Computed values

* cubic YIn3 (space group Pm-3m), fixed YTl3 cell: PBEsol near-Fermi-level density of states (DOS, window half-width ≈ 0.2 eV) 0.472 states/eV per atom, G_Hill 22.85 GPa, Hill-averaged Young's modulus 58.76 GPa, single-crystal elastic constant C11 75.56 GPa, single-crystal elastic constant C12 30.79 GPa, single-crystal elastic constant C44 23.17 GPa
* tetragonal ScTaO4 (space group P-4m2): r2SCAN E_f -3.3 eV per atom
* SnGe2O6 (space group C222): MACE-MPA-0+D3(BJ) (machine-learned potential) lowest optical-branch frequency at the BZ center (negative for an imaginary mode) -109.0 cm-1
* hexagonal ScTaFe4 (space group P6_3mc): PET-OMat-S (machine-learned potential) single-crystal elastic constant C44 56.06 GPa
* hexagonal MoVP2I2 (space group P-6m2): LDA (remark: doubtful) volume 22 Å^3/atom
* ZnHfO3 (space group R3c): PBE (remark: doubtful) hole eff. mass (directional harmonic avg.) 2.948 mₑ
* tetragonal InNa2AgO2 (space group I4mm): PBE volume 18 Å^3/atom
* GeS, two-dimensional crystal: PBE computed Eg (direct) 1.876 eV
* monoclinic Au3CuSn4 (space group C2/m), -2% (001) biaxial strain: PBEsol near-Fermi-level density of states (DOS, window half-width ≈ 0.2 eV) 0.335 states/eV per atom, elastic strain energy 6.602 meV per atom, mean biaxial stress (tension positive) -2.425 GPa
* rock-salt ScAs: r2SCAN volume 21 Å^3/atom; vs experimental value: volume 20.39 Å³/atom (diffraction)
* cubic CdGa2S4 (space group Fd-3m), +1.2% uniaxial strain parallel to [001]: r2SCAN elastic strain energy 0.249 meV per atom, σ (uniaxial, tension positive) 0.371 GPa
* CuAu-ordered InGaP2 (space group P-4m2): GFN1-xTB (tight binding) bulk modulus B 72 GPa
* PtNiCuAl (space group P4mm): PBEsol E_f -0.4 eV per atom
* rhombohedral SnCdSeTe (space group R3m): PET-OMAD-S (machine-learned potential) volume 27 Å^3/atom
* tetragonal Au4TiS4 (space group I-42m): r2SCAN (remark: doubtful: it includes the strain energy of another functional's geometry) E_f -0.3 eV per atom
* monoclinic Hg6SeTe5 (space group Cm): PET-MAD-S 1.6 (machine-learned potential) volume 35 Å^3/atom
* orthorhombic ScB3N4 (space group Pmm2): PBE+D3(BJ) volume 10 Å^3/atom
* rhombohedral Ga5As2Sb3 (space group R3m), -3% uniaxial strain parallel to [0001]: r2SCAN+D3(BJ) elastic strain energy 8.750 meV per atom, σ (uniaxial, tension positive) -3.506 GPa
* Sb4S3Se3, two-dimensional crystal: r2SCAN (remark: doubtful) ionization potential 5.7 eV
* half-Heusler NbFeBi (space group F-43m): PET-OMat-S (machine-learned potential) bulk modulus B 164 GPa
* tetragonal InAlP2 (space group P-4m2), -0.5% uniaxial strain parallel to [110]: MS2 computed E_gap 1.8 eV; vs experimental value: Al0.5In0.5P (alloy, F-43m): smallest direct gap 2.69 eV (film, 5 K)
* orthorhombic In3AlAs4 (space group Pmmm), fixed In3AlSb4 cell: PBEsol mean nearest-neighbor separation 2.937 Å, ⟨d⟩ from the As site to its 8 NNs 3.063 Å
* tetragonal CdHgS2 (space group P-4m2), +4.5% shear, axes [110] and [001]: r2SCAN (remark: without LO-TO splitting) highest Γ-point phonon frequency 278 cm-1
* hexagonal ZrMoN2 (space group P-6m2): PBE density ρ 7.920 g/cc, mean nearest-neighbor separation 2.210 Å, length of lattice vector a 3.170 Å, c 10.37 Å, ⟨d⟩ from the Zr site to its 6 NNs 2.279 Å